* Mg3Hg3Se5Te (space group P3m1): LDA formation energy -0.68 eV/atom
* Ba2AlSnP (space group P21/m): r2SCAN elastic Debye temperature 209.3 K
* Ga<sub>2</sub>Te<sub>2</sub>ClBr (space group P-1), P-1 ordering, 50% unlike pairs: LDA (remark: doubtful: it includes the strain energy of another functional's geometry) formation energy -0.67 eV/atom
* Ru4PtNi (space group Pm): HSEsol computed band gap 0.00 eV
* Ba<sub>2</sub>AlGaSn<sub>2</sub>H<sub>2</sub> (space group P3m1), [0001] axis strained uniaxially by +1.5%: r2SCAN mean transverse strain -0.221 %
* In<sub>4</sub>P<sub>2</sub>BiSb (space group Pmm2), under uniaxial strain of -1.5% in the [100] direction, other dimensions fixed: r2SCAN mean distance to the nearest neighbour 2.655 Å, shortest distance from Bi to its first shell of neighbours 2.842 Å, longest distance from Bi to its first shell of neighbours 2.847 Å
* YLa3O6 (space group R-3): r2SCAN density 5.665 g/cm³, mean distance to the nearest neighbour 2.318 Å, lattice constant a 6.092 Å, lattice constant c 16.46 Å, mean distance from the La site to its 6 nearest neighbours 2.457 Å
* HfSi<sub>2</sub>O<sub>6</sub> (space group C2): r2SCAN density 4.009 g/cm³, mean distance to the nearest neighbour 1.651 Å, lattice constant a 9.809 Å, lattice constant b 4.863 Å, lattice constant c 5.747 Å, β of the conventional cell 92.27 °
* Cu2CoSn (space group F-43m), on the lattice of Au2CoSn: PBEsol+DMFT largest lasting moment of a d shell in the paramagnet 1.608 μB, largest instantaneous moment of a d shell 1.840 μB, mass enhancement of the quasiparticles 6.343
* Fe<sub>7</sub>Si<sub>2</sub>O<sub>12</sub> (space group C2/c): r2SCAN (remark: doubtful: two programs disagree under PBEsol) spin polarisation near the Fermi level -100 %
* lanthanum yttrium aluminum oxide (LaYAl<sub>2</sub>O<sub>6</sub>) (space group Imm2), [100] axis strained uniaxially by -1.6%: PET-OMat-S (machine-learned potential) energy relative to the unstrained cell 2.764 meV/atom, uniaxial stress, positive in tension -5.143 GPa
* SrRhIrGe2 (space group I-4m2), +1.5% biaxial strain in the (110) plane, other dimensions held: PBEsol+DMFT largest lasting moment of a d shell in the paramagnet 0.000 μB, largest instantaneous moment of a d shell 1.156 μB, mass enhancement of the quasiparticles 1.026
* ordered Al<sub>4.5</sub>Ga<sub>1.5</sub>N (space group P-3m1): HSEsol computed band gap 0.00 eV
* hafnium tantalum germanide (HfTa<sub>2</sub>Ge<sub>2</sub>) (space group P4/mbm), [110] axis strained uniaxially by +1%: r2SCAN mean transverse strain -0.274 %
* Nb<sub>5</sub>Ni intermetallic (space group Cmmm), [001] axis strained uniaxially by +2%: r2SCAN volume 16.8 Å³/atom [observed: unstrained Nb5Ni (Fd-3m): volume = 16.44 Å³/atom (diffraction)]
* carbon dioxide-III (space group Cmce): rVV10 energy relative to the Pa-3 structure 7.75 meV/atom